First-principles data

crystal	space group	case	method	remark	result	observed
SrCu2As2	-	(100) film, about 11 Å thick (on the ordered crystal's own axes)	HSE06 hybrid DFT	-	electronic density of states near the Fermi level (within about 0.2 eV) 0.253 states/eV per atom	-
tetragonal iridium oxide (IrO$_{2}$)	P4$_{2}$/mnm	Zr on the Ir site (ZrIr), site fraction 1/8	r2SCAN meta-GGA	-	cell length a 4.545 Å; cell parameter along the c axis 3.171 Å; average distance from the impurity site to the 6 nearest atoms 2.058 Å; volume change per atom 2.857 %	-
ZnMoO4	P2/c	-	RS-DDH	-	theoretical widest gap in the density of states around E$_{F}$ 3.986 eV; theoretical highest occupied to lowest unoccupied eigenvalue gap 3.986 eV	band gap 3.17 eV (powder, diffuse reflectance)
tetragonal Ag1 Bi1 La2	P4/mmm	neutral Ag on the Bi site (AgBi), cell size N$_{atoms}$ = 32	HSE06 hybrid DFT	-	electronic density of states near the Fermi level (within about 0.4 eV) 0.756 states/eV per atom	-
rhombohedral Au1 Ba6 Pd1 Pt2	R3	Cu on the Pt site (CuPt) (site 1 of 2), site fraction 1/6	r2SCAN meta-GGA	-	electronic density of states near the Fermi level (within about 0.4 eV) 0.607 states/eV per atom	-
cubic Fe1 Ir2 Mg1	Fm$\bar{3}$m	(110) face, d$_{slab}$ = 8.5 Å	DFT-LDA	doubtful: it includes the strain energy of another functional's geometry	surface energy σ 2.59 J/m²	-
triclinic Bi2 Br1 I5	P1	-	rVV10	-	theoretical E$_{gap}$ 2.10 eV	-
PbZnSeTe	P3m1	-	r²SCAN+D3(BJ)	-	effective mass of electrons 0.14 m_e	-
NbSeSI2	P-1	sheet, 1 layer	optB88-vdW	doubtful	hole effective mass (harmonic mean over directions) 1.463 m_e	-
tetragonal In1 Ni6 Sb1	P4/mmm	neutral Sb on the Ni site (SbNi) (next to 8 Ni and 4 Sb), 32-atom simulation cell, with respect to the elemental phases	SevenNet-0 (machine-learned potential)	-	defect formation energy 2.23 eV	-
hexagonal Ba2 Cu1 Zn1	P6$_{3}$/mmc	Cd on the Cu site (CdCu), site fraction 1/8	r²SCAN+rVV10	doubtful	substitution energy E$_{sub}$ -0.20 eV	-
monoclinic Ge4 Ir2 Ni1	C2/m	-	r2SCAN meta-GGA	-	shortest nearest-neighbor distance 2.376 Å	-
Fe4Pd4Ni5	-	(100) film, about 9 Å thick (on the ordered crystal's own axes), with Co for the outermost Fe	HISS	-	magnetic moment 1.33 μ_B/atom	-
triclinic As2 Cu1 Mg2 O8	P$\bar{1}$	(001) face, d$_{slab}$ = 6.2 Å	r2SCAN meta-GGA	-	surface energy σ 0.50 J/m²	-
ZrMnPt2	I4/mmm	(100) surface, 6.0 Å film	PBEsol+DMFT	-	largest persistent d-electron local moment in the paramagnet 4.068 Bohr magnetons; maximum short-time (τ = 0) d-shell moment 4.127 Bohr magnetons	-
Pd4Cu3In2	C2/m	(010) surface, 4.0 Å film	HISS	-	theoretical E$_{gap}$ 0.00 eV	-